Calculated properties

With PBE+D3(BJ), we obtain for VS2 (space group R3m, rhombohedral) (in the unit cell of NbS2) an intraband plasma energy for polarisation parallel to the c axis of 1.094 eV, an orientationally averaged ρλ figure of merit of 36.16 10⁻¹⁶ Ω m², an in-plane ρλ product of 26.63 10⁻¹⁶ Ω m² and an out-of-plane (c-axis) ρλ product of 127.1 10⁻¹⁶ Ω m².

With GGA-PBEsol, we obtain for La6ZnInC2 (space group P4/mmm, tetragonal) a cell volume per atom of 27.2 Å³ per atom.

Calculations on cubic CsCaBr3 (under an applied pressure of 3 GPa) with r²SCAN (remark: doubtful) yield a computed lowest direct band-gap energy E_dir of 5.495 eV.

Calculations on Pb2TiSnO6 (space group Amm2, orthorhombic) with SevenNet-0 (machine-learned potential) yield a cell volume per atom of 13.9 Å³ per atom.

With HSE06@PBE, we obtain for a two-dimensional structure of GeSb2Se2Te2 (under an in-plane biaxial strain of -1.5%) (remark: doubtful) an ionization energy of 5.76 eV.

With GFN1-xTB (tight binding), we obtain for HfZrTi2Se8 (space group Pmm2, orthorhombic) (strained +1.8% in shear between [100] and [010]) (remark: doubtful: it relaxed to a cell whose proportions differ from the given one's by over 8%) an elastic strain energy of 0.537 meV per atom and a stress in shear of 0.398 GPa.

Calculations on a two-dimensional structure of PtSe2 (in the unit cell of PtS2) with PET-MAD-S 1.6+D3(BJ) (machine-learned potential) (remark: without LO-TO splitting) yield a highest Γ-point phonon frequency of 229 1/cm.

As measured, unstrained CdS (F-43m) has a volume of 24.81 Å³/atom (diffraction). With PET-OMat-S (machine-learned potential), we obtain for zinc-blende CdS (space group F-43m) (-1% uniaxial strain along [001]) a cell volume per atom of 26.1 Å³ per atom.

Experiment gives unstrained SiO2 (amorphous, fused silica) a band gap of 9.0 eV (298 K). Calculations on beta-quartz SiO2 (ε_biax = -3.6% in the (11-20) plane) with PBE0@PBE yield a computed bandgap energy of 8.25 eV.

Calculations on HfZrO4 (space group Pc, monoclinic) with GLLB-SC (remark: doubtful) yield a harmonic average of the effective mass of holes over crystal directions of 3.625 m_e.

With GGA-PBEsol, we obtain for In2GaAlO6 (space group Cm, monoclinic) (ε_biax = +1% in the (001) plane) a CBM effective mass of 0.21 m_e.

Calculations on AlAgCu (space group Imma, orthorhombic) with EAM (force field) yield a cell volume per atom of 16.1 Å³ per atom.

With PW91, we obtain for RuNi (space group R-3m, rhombohedral) (ε_biax = -1.6% in the (0001) plane) a density of states within about 0.2 eV of the Fermi energy of 1.386 states/eV per atom, a mean carrier speed at the Fermi energy of 3.506 10⁵ m/s, an elastic strain energy of 12.59 meV per atom and a ⟨σ∥⟩ (tension positive) of -10.23 GPa.

With HSE06@PBE, we obtain for WSe3 (space group P4/ncc, tetragonal) (ε_biax = -0.5% in the (001) plane) a computed bandgap energy of 0.81 eV.

Calculations on a two-dimensional structure of SnO2 (in-plane uniaxial ε = -1%, ⊥ shortest lattice translation) with vdW-DF2 yield an ionization energy of 8.66 eV.

With GGA-PBE, we obtain for LaBiAl2O6 (space group R32) (+3.38% shear strain between [1-100] and [0001]) (remark: doubtful: the cells may differ in a second way, such as a distortion that only some of them made, so their differences needn't come from the stated change) a CBM effective mass of 0.35 m_e.

In the lab, GeSb4Te7 (P-3m1) shows a = 4.21, c = 23.65 Å (hexagonal) and a density of 6.503 g/cm³ (trigonal, calculated from lattice parameters). Calculations on hexagonal GeSb4Te7 (space group P-3m1, trigonal) with rev-vdW-DF2 yield an a-axis length of 4.304 Å, a unit cell dimension c of 23.65 Å, a calculated density of 6.358 g/cm³, a mean nearest-neighbour distance of 3.033 Å, a shortest Sb–X distance (X in the first shell) of 3.024 Å and a maximum first-shell bond length around antimony of 3.192 Å.

With LDA, we obtain for FeNiB2 (space group Amm2, orthorhombic) (+1% biaxial strain parallel to (001), zero out-of-plane strain) a density of states within about 0.2 eV of the Fermi energy of 0.438 states/eV per atom, a mean carrier speed at the Fermi energy of 3.154 10⁵ m/s, an electron spin polarization in an energy window around EF of 6.92 % and a largest local magnetic moment (spin contribution) of 1.131 Bohr magnetons.

With GGA-PBEsol, we obtain for CsSr2AsCl2 (space group P-6m2) (+0.75% shear strain between [0001] and [1-100]) an elastic strain energy of 0.068 meV per atom and a stress in shear of 0.086 GPa.

Measurements on unstrained ZnS (phase not stated) find an electron mass of 0.28 m_e (300 K). With GGA-PBEsol, we obtain for ZnS (space group P3m1, trigonal) (-3.6% [0001] uniaxial strain) a CBM effective mass of 0.17 m_e.

Calculations on a two-dimensional structure of BiSbSe2Te (under an in-plane biaxial strain of +1.5%) with GGA-PBEsol (remark: without LO-TO splitting) yield a highest Γ-point phonon frequency of 181 1/cm.

Calculations on Pb2Ga2S5 (space group P-3m1, trigonal) with rev-vdW-DF2 yield a cell volume per atom of 21.9 Å³ per atom.

Calculations on Mg2Pd (space group P6222) with GGA-PBEsol yield a density of states within about 0.4 eV of the Fermi energy of 0.360 states/eV per atom.

With PBE+D3(BJ), we obtain for AuSn3 (space group Fm-3m) a density of states within about 0.2 eV of the Fermi energy of 0.465 states/eV per atom.

Calculations on V2Sb3O8 (space group C2/c, monoclinic) with PBE+U yield a formation energy of -2.03 eV per atom.

With GGA-PBEsol, we obtain for Hf3ZrMoWN6 (space group R3, rhombohedral) a cell volume per atom of 11.1 Å³ per atom.

With rev-vdW-DF2, we obtain for Ti2ZrS3Se3 (space group P3m1) (+4.5% uniaxial strain along [1-100]) an elastic strain energy of 12.46 meV per atom and a tension-positive uniaxial stress of 4.396 GPa.

With PBE0@PBE, we obtain for Ge4Se3Te (space group Pm) (-2% biaxial strain in the (001) plane) a computed lowest direct band-gap energy E_dir of 1.668 eV.

Experimentally, SrRuO3 (Pnma) has an ordered moment of 1.4 μB (for Ru, neutron powder diffraction). With GGA-PBE, we obtain for SrRuO3 (space group Imma, orthorhombic) a density of states within about 0.4 eV of the Fermi energy of 0.471 states/eV per atom, an electron spin polarization in an energy window around EF of -35.83 % and a largest local magnetic moment (spin contribution) of 1.068 Bohr magnetons.

Experiment gives Cs (Im-3m) a volume of 110.45 Å³/atom (5 K, diffraction). With GGA-PBEsol, we obtain for Cs (space group Im-3m) a cell volume per atom of 108.6 Å³ per atom.

Calculations on W3Mo5N8 (space group P3m1, trigonal) with GGA-PBE yield a cell volume per atom of 10.2 Å³ per atom.

Calculations on rutile MnO2 (+2% strain along the [001] axis, no transverse cell relaxation) with GGA-PBEsol yield a mean nearest-neighbour distance of 1.883 Å, a shortest Mn–X distance (X in the first shell) of 1.883 Å and a maximum first-shell bond length around manganese of 1.886 Å.